First-principles data

| compound | space group | system | experiment | theory | remark | result |
|---|---|---|---|---|---|---|
| TiPtAuCu | I-4m2 | - | - | DFT-PBEsol | without LO-TO splitting | highest zone-center phonon frequency 237 cm-1 |
| KAuS | Cmcm | - | - | DFT-r2SCAN | - | lowest optical phonon at the zone centre (negative if imaginary) 42.46 cm⁻¹; mean lattice thermal conductivity at 300 K 1.092 W/(m K); mean lattice thermal conductivity at 300 K with a single isotope of each element 1.096 W/(m K) |
| TiSn3Se8 | P2/m | under uniaxial strain of +3.6% in the [100] direction | - | HSE06+D3(BJ) | - | theoretical band gap 0.0 eV |
| PbSi3 | P-6m2 | - | - | DFT-r2SCAN | - | volume 24 Å³/atom |
| Ir3Ga2Al | P4/mmm | - | - | RPA@r²SCAN | - | formation energy -0.6 eV/atom |
| TiSn2S3Se3 | P3m1 | - | - | GW (G0W0 from r²SCAN) | - | theoretical band gap 1.1 eV |
| MgTe | F-43m | - | band gap 3.4 eV (zincblende, direct, low temperature) | DFT-HSE06 | - | theoretical band gap 3.3 eV |
| Cd2Si2P3Sb | C2 | - | - | PET-OMat-S (machine-learned potential) | - | shear modulus (Hill average) 33.52 GPa; Young's modulus (Hill average) 85.52 GPa; Poisson's ratio (Hill average) 0.276; longitudinal speed of sound in a polycrystal 4.998 km/s; transverse speed of sound in a polycrystal 2.783 km/s; elastic Debye temperature 320.9 K |
| zincblende CdTe | F-43m | under uniaxial strain of -0.8% in the [110] direction | unstrained CdTe (F-43m): volume 34.01 Å³/atom (diffraction) | DFT-r2SCAN | - | volume 35 Å³/atom |
| CsRbHOCl | P1 | (001)-plane biaxial strain: +1.5% | - | DFT-PBEsol | - | volume 27 Å³/atom |
| MgHfPd2 | Fm-3m | - | - | DFT-HSE06 | - | volume 17 Å³/atom |
| Sc3TiGa2Co6 | Immm | - | - | DFT-r2SCAN | doubtful: the cells may be in different spin or electronic states, so their differences needn't come from the stated change | density of states within about 0.4 eV of the Fermi level 0.547 states/eV per atom; highest zone-centre vibration of the computed cell 344.8 cm⁻¹; energy of mixing from ScTiCo2 and ScGaCo2 in the Fm-3m structure 41.74 meV/atom |
| MoRuIrO6 | P3m1 | +1% biaxial strain in the (0001) plane | - | HSE12s | - | net magnetic moment 0.2 μB/atom |
| Hf3PbO8 | Immm | -3% biaxial strain in the (001) plane | - | DFT-HSE06 | - | theoretical band gap 3.5 eV |
| ThSe2Cl2 | C2/m | (001)-plane biaxial strain: +3% | - | HSE06+D3(BJ) | without LO-TO splitting | highest zone-center phonon frequency 302 cm-1 |
| BaAu2Sn2 | I4/mmm | shear strain of +4.5% between the [110] and [001] directions | - | MS-PBEl | - | density of states within about 0.2 eV of the Fermi level 0.449 states/eV per atom; energy relative to the unstrained cell 5.238 meV/atom; shear stress 1.426 GPa |
| Ca4SSe3 | Cmmm | -3.6% biaxial strain parallel to (001), zero out-of-plane strain | - | r²SCAN+D4 | - | theoretical band gap 2.3 eV |
| Nb5Mo3 | P4/mmm | - | - | DFT-r2SCAN | - | lowest optical phonon at the zone centre (negative if imaginary) 49.64 cm⁻¹ |
| TaAl3 | P63/mmc | - | TaAl3 (I4/mmm): formation enthalpy -95.3 kJ/mol (298 K, Knudsen effusion mass spectrometry) | PET-OMat-S (machine-learned potential) | - | formation energy -0.2 eV/atom |
| AlIn3P2AsSb | P1 | under uniaxial strain of +2% in the [010] direction | - | SCAN | - | theoretical band gap 0.7 eV |
| In2Ga3AsP4 | Imm2 | - | - | DFT (LDA) | - | mean electron effective mass 0.05 m_e |
| Cs3PS3 | R3m | under uniaxial strain of +0.75% in the [1-100] direction | - | BLYP | doubtful: it relaxed to a cell whose proportions differ from the given one's by over 8% | theoretical band gap 2.4 eV |
| Zn3CdS2Se2 | Cm | - | - | rev-vdW-DF2 | - | hole mass (harmonic mean over directions) 0.281 m_e; highest zone-centre vibration of the computed cell 303.9 cm⁻¹; energy of mixing from Cd2SSe and Zn2SSe in the Cm structure 11.20 meV/atom |
| Ga4N3P | P3m1 | - | - | GFN1-xTB (tight binding) | without LO-TO splitting | highest zone-center phonon frequency 464 cm-1 |
| SrTiF6 | Fm-3m | - | - | DFT-r2SCAN | - | lowest optical phonon at the zone centre (negative if imaginary) -31.42 cm⁻¹ |
| Y2ZrP3 | I4/mmm | (001)-plane biaxial strain: -1% | - | DFT-HSE06 | without LO-TO splitting | highest zone-center phonon frequency 336 cm-1 |
| RbCsAuBi | Ama2 | - | - | DFT (LDA) | - | volume 38 Å³/atom |
| MgZn6Te7 | R3m | - | - | PET-OMat-S (machine-learned potential) | without LO-TO splitting | highest zone-center phonon frequency 276 cm-1 |
| Ni3Fe | I4/mmm | - | - | DFT (LDA) | - | theoretical band gap 0.0 eV |
| ZnS | R-3m | - | - | PET-OMat-S+D3(BJ) (machine-learned potential) | - | highest zone-centre vibration of the computed cell 359.6 cm⁻¹ |
| YNi3Zn2 | P6/mmm | - | - | DFT-HSE06 | - | lowest optical phonon at the zone centre (negative if imaginary) -59.82 cm⁻¹ |
| Rb6Au4BrCl | I4/mmm | - | - | MACE-MPA-0 (machine-learned potential) | - | bulk modulus 12 GPa |